Pb$_2$SSe in R-3m was studied in LDA, where its formation energy from the elements equals -0.65 eV atom⁻¹.
In the lab, AlGaO3 (alloy, R-3c) shows a band gap of 6.45 eV (film, XPS energy-loss onset). Within HSE06, AlGaO$_3$ in Pm-3m is found to have a calculated bandgap energy of 0.00 eV.
Within PBE, HfNi5 in F-43m (+3% uniaxial strain along [110], other dimensions held) is found to have an average DOS within approximately ±0.2 eV of the Fermi level of 1.170 states/eV per atom, a strain-induced change in total energy of 9.670 meV/atom and a uniaxial stress (tension positive) of 8.255 GPa.
InHgO$_2$ in P4mm was studied in r2SCAN+D4, where its average DOS within approximately ±0.2 eV of the Fermi level equals 0.337 states/eV per atom.